Simulation summary

At the DFT (PBE) level, Ti<sub>5</sub>Al<sub>2</sub>C<sub>3</sub> in R-3m, rhombohedral (-0.5% uniaxial deformation along [0001]) shows a lattice constant a of 3.077 Å, a lattice constant c of 48.33 Å, a density of 4.139 g/cm³, a mean distance to the nearest neighbour of 2.259 Å, a shortest distance from C to its first shell of neighbours of 2.075 Å and a longest distance from C to its first shell of neighbours of 2.196 Å. In experiments on unstrained Ti5Al2C3 (R-3m), a = 3.064, c = 48.23 Å (powder, X-ray diffraction).

At the GFN1-xTB (tight binding) level, ordered AlP<sub>0.5</sub>As<sub>0.5</sub> in R3m, rhombohedral ((0001) plane strained biaxially by -2.4%) shows a volume of 20.7 Å³ per atom.